Computed values

Compound, Space group, expt., Method, Cell volume per atom [Å³ per atom]
AlInO3, "Imma, orthorhombic", -, PBE, 10.3
GaIn2AsSb2, "Imm2, orthorhombic", -, PBE+D3, 31.4
GaInB2N4, "Pm, monoclinic", -, PBE, 9.4
niningerite (magnesium sulphide), -, volume = 17.61 Å³/atom (diffraction), revTPSS, 17.7
Cu3AlIn2O6, C2/m, -, MACE-MPA-0 (machine-learned potential), 12.9
Hf3CN2, P21/m, -, r²SCAN, 11.8
GST-225, "Cm, monoclinic", -, PET-OMat-S (machine-learned potential), 32.3
Bi2CdO6, "Pmn21, orthorhombic", Bi2CdO6 (P321): volume = 13.93 Å³/atom (diffraction), MACE-MPA-0+D3(BJ) (machine-learned potential), 14.6